Simulation summary

Within HSEsol, a 2D sheet of GeSc₂SeTe₃ (remark: doubtful) is found to have an ionization potential of 4.86 eV.
O₄TaV (Cmc2₁) was studied in PET-OMat-S (machine-learned potential) (remark: without LO-TO splitting), where its maximum zone-center phonon frequency (no LO-TO splitting) equals 959 1/cm.
Within GGA-PBE, tungsten phosphide (WP) (P6₃/mmc) (at 10 GPa) is found to have a density ρ of 12.68 g/cc, a mean nearest-neighbour (NN) spacing of 2.439 angstrom and a closest interatomic contact involving tungsten of 2.439 angstrom. When WP (MnP-type, Pnma) at ambient pressure is measured, the density is 12.3 g/cm³.
Within GGA-PBEsol, aluminum tantalate (AlTaO₄) (P-4m2) (at 1.5 GPa) is found to have a theoretical direct gap E_g,dir of 3.022 eV.
Within WC, Ca2TiMnO6 (P4/mmm) (remark: not the ground state) is found to have a largest atomic spin magnetic moment of 2.577 Bohr magnetons.
Within PET-MAD-S 1.6 (machine-learned potential), silver indium telluride (AgInTe₂) (P4/mmm) is found to have an average volume per atom of 27.3 Å^3/atom. In the lab, AgInTe2 (I-42d) shows a volume of 33.02 Å³/atom (diffraction).
Within PET-OMAD-S+D3(BJ) (machine-learned potential), CdI₄Pb (P3m1) is found to have an E_form of -0.90 eV atom⁻¹.
Within GGA-PBE, AlIn₂P₃ (I-4m2) (on the lattice of In2AlAs3) is found to have a direction-averaged hole mass m_h (harmonic mean) of 0.110 m_0, a Voigt–Reuss–Hill shear modulus of 32.52 GPa, an aggregate Young's modulus Y (VRH) of 75.58 GPa, a stiffness matrix element C11 of 85.54 GPa and a stiffness matrix element C12 of 5.71 GPa.
Within r²SCAN+rVV10, HfWCoSi2 (I-4m2) (+3% biaxial strain in the (001) plane) is found to have a total magnetic moment per atom of 0.44 μB/atom.
Within GGA-PBE, Ga2AlBN4 (Pm) (-2% biaxial strain in the (001) plane) is found to have a theoretical band gap of 2.30 eV.
Within rev-vdW-DF2, GaB3N3P (P-6m2) (on the lattice of AlB3N3P) is found to have a mean nearest-neighbour (NN) spacing of 1.788 angstrom and an avg. NN distance at the Ga site (3 neighbors) of 1.788 angstrom.
BiKO₆TiZr (Cm) was studied in WC, where its theoretical band gap equals 3.01 eV.
Within GGA-PBEsol, Ge₂Si₆TaTi₂Zr (C2) is found to have a theoretical band gap of 0.00 eV.
C₅HfTi₃W (R3m) (+3% uniaxial strain along [0001], other dimensions held) was studied in GGA-PBE, where its D(E) averaged from about 0.2 eV below to about 0.2 eV above E_F equals 0.213 states/eV per atom.
Within SevenNet-l3i5 (machine-learned potential), Al₂W (Fm-3m) is found to have an average volume per atom of 18.8 Å^3/atom.
NaInO2 (R-3m) (+2% uniaxial strain along [11-20]) was studied in GGA-PBE (remark: doubtful), where its direction-averaged hole mass m_h (harmonic mean) equals 1.635 m_0.